DFT results

compound & symmetry & system & method & remark & result & expt. \\
\hline
OSn & Pmn2₁ & [100]–[010] shear strain: +1.5% & rVV10 & - & energy relative to the unstrained cell 0.052 meV/atom; shear stress 0.062 GPa & - \\
zinc-blende MgSe & F4̄3m & (110) in-plane biaxial strain of +3%, no out-of-plane cell relaxation & HSE06 hybrid DFT & - & calculated smallest direct gap 3.263 eV & unstrained MgSe (zinc blende, F-43m): band gap 4.05 eV (300 K) \\
ordered In₂Se₀.₅S₂.₅ & Cm & - & r2SCAN+D3(BJ) & - & energy of formation -0.79 eV per atom & - \\
Al₄PtRh₃ & Pmmm & at 3 GPa & DFT (PBEsol) & - & lowest optical phonon at the zone centre (negative if imaginary) 99.26 cm⁻¹ & - \\
BiCrO3 & R-3c & - & PBE0 & not the ground state & volume 11.5 Å³ per atom & BiCrO3 (C2/c): volume 11.77 Å³/atom (50 K, diffraction) \\
LaZnGa2 & P4/mmm & - & DFT (PBEsol) & - & elastic Debye temperature 289.5 K & - \\
ordered Ga₀.₂Al₀.₈Sb & Cm & - & HSE06 hybrid DFT & - & bulk modulus 56 GPa & - \\
CdPbSn2Te4 & P2/m & - & DFT (PBEsol) & - & shear modulus (Hill average) 21.73 GPa; Young's modulus (Hill average) 56.63 GPa; Poisson's ratio (Hill average) 0.303; longitudinal speed of sound in a polycrystal 3.259 km/s; transverse speed of sound in a polycrystal 1.733 km/s; elastic Debye temperature 184.3 K & - \\
InKS & P2₁/m & - & DFT-LDA & doubtful: it relaxed to a cell whose proportions differ from the given one's by over 8% & bulk modulus 23 GPa & - \\
AuPdSi₂Sr & I4̄m2 & -2.4% uniaxial deformation along [110] & r2SCAN+SOC & - & volume 18.9 Å³ per atom & - \\
HfSe₂SnTe₂ & C2/m & (100) in-plane biaxial strain of +2%, no out-of-plane cell relaxation & r2SCAN+D3(BJ) & doubtful: it relaxed to a cell whose proportions differ from the given one's by over 8%; without LO-TO splitting & top optical phonon 195 cm⁻¹ & - \\
Cu₂MgS₂SiTe₂ & Fmm2 & - & r2SCAN meta-GGA & - & energy of formation -0.55 eV per atom & - \\